When tetragonal tungsten manganese boride (W2MnB2) (space group P4/mbm) is calculated with DFT-PBE, the formation enthalpy is -0.4 eV atom⁻¹.

When monoclinic Pd2IBr3 (space group C2) is calculated with HSE06+D3, the net magnetic moment μ is 0.0 μ_B/atom.

When rhombohedral zinc aluminum fluoride (Zn2Al3F13) (space group R-3m) is calculated with DFT-PBE, the mean atomic volume is 22 Å^3/atom.

When trigonal potassium barium bismuth chloride (KBaBiCl6) (space group P31c) is calculated with r²SCAN+rVV10, the formation enthalpy is -2.1 eV atom⁻¹.

We ran DFT-r2SCAN on orthorhombic barium chromium oxide (Ba2CrO4) (space group Pnma) and found that its magnetic polarization J is 0.00 T and its E(lowest non-FM order) − E(FM) is -1 meV per magnetic atom.

When CeMnRu2Si2 (space group Cmmm) is calculated with DFT-r2SCAN, the mass density is 7.71 g/cc, the energy above the lowest-energy combination of other phases is 133 meV per atom, the cohesion energy is 5.51 eV atom⁻¹ and the DOS(EF) is 0.61 per eV per atom.

We ran r²SCAN+U on rhombohedral lithium manganese tungsten chloride (LiMnWCl6) (space group R3) and found that its mean atomic volume is 24 Å^3/atom.

When trigonal sodium thallium fluoride (NaTlF4) (space group P3) is calculated with DFT-HSE06, the theoretical minimum direct band gap is 4.21 eV.

We ran DFT-PBE on hexagonal titanium copper silicide (TiCuSi) (space group P-62m) and found that its mean atomic volume is 14 Å^3/atom.

We ran DFT-HSE06 on rhombohedral Mg3BN3 (space group R-3c) and found that its theoretical minimum direct band gap is 2.55 eV.

When rhombohedral Sr2NCl (space group R-3m) is calculated with DFT-HSE06, the theoretical bandgap energy is 2.9 eV.

We ran DFT-r2SCAN on orthorhombic zinc nickel platinum oxide (ZnNiPt2O6) (space group Cmmm) and found that its theoretical bandgap energy is 0.9 eV.

We ran DFT-PBE on La2Co2Ni5B6 (space group C2/m) and found that its largest atom-resolved magnetic moment is 0.26 μB, its magnetic polarization J is 0.00 T, its modulus of the electron spin polarization P(EF) is 0.0 % and its E(lowest non-FM order) − E(FM) is -1 meV per magnetic atom.

When monoclinic LiFeP2O7 (space group C2) is calculated with PBE+U, the largest atom-resolved magnetic moment is 3.96 μB, the magnetic polarization J is 0.00 T and the E(lowest non-FM order) − E(FM) is -20 meV per magnetic atom. In the lab, LiFeP2O7 (P21) shows an ordered moment of 4.6 μB (for Fe, at 1.5 K).

We ran DFT-r2SCAN on hexagonal Ca-Pt-Be compound CaPtBe (space group P6_3/mmc) (non-spin-polarized) and found that its mass density is 7.21 g/cc, its cohesion energy is 4.60 eV atom⁻¹ and its DOS(EF) is 0.34 per eV per atom.

We ran r²SCAN+rVV10 on RbB(OH)4 (space group I-4) and found that its net magnetic moment μ is 0.0 μ_B/atom.

We ran DFT-r2SCAN on Mn2Ni3Ge (space group R-3m) and found that its net magnetic moment μ is 0.0 μ_B/atom.

When KLaO2 (space group R-3m) is calculated with DFT-r2SCAN, the formation enthalpy is -2.9 eV atom⁻¹.

When monoclinic Pb3I5Cl (space group P2/m) is calculated with DFT-PBE, the mean atomic volume is 60 Å^3/atom.

We ran DFT-PBE on tetragonal copper sulfide (CuS) (space group I4_1/acd) (non-spin-polarized) and found that its mass density is 5.02 g/cc, its cohesion energy is 3.39 eV atom⁻¹ and its DOS(EF) is 0.42 per eV per atom. Experimentally, CuS (P63/mmc) has a cohesive energy of 670.2 kJ/mol (298.15 K, atomisation enthalpy at 298 K). Experimentally, CuS (covellite, P63/mmc) has a density of 4.7 g/cm³ (specific gravity of mineral).

When chalcopyrite AgAlS2 (space group I-42d) is calculated with DFT-r2SCAN, the mass density is 3.89 g/cc and the cohesion energy is 4.01 eV atom⁻¹. When it is measured, the density is 3.94 g/cm³ (chalcopyrite).

When tetragonal Gd-Pt compound GdPt8 (space group I4/mmm) is calculated with DFT-PBE, the largest atom-resolved magnetic moment is 6.91 μB, the magnetic polarization J is 0.00 T, the modulus of the electron spin polarization P(EF) is 0.0 % and the E(lowest non-FM order) − E(FM) is 0.0 meV per magnetic atom.

We ran the filling of voids (a learned potential's choice of filling) on triclinic iron aluminum niobium oxide (FeAlNbO6) (space group P1) (element: Li) and found that its inserted Li per f.u. is 1.

We ran DFT-r2SCAN on tetragonal lanthanum actinium nickel oxide (LaAcNiO4) (space group I4mm) and found that its net magnetic moment μ is 0.0 μ_B/atom.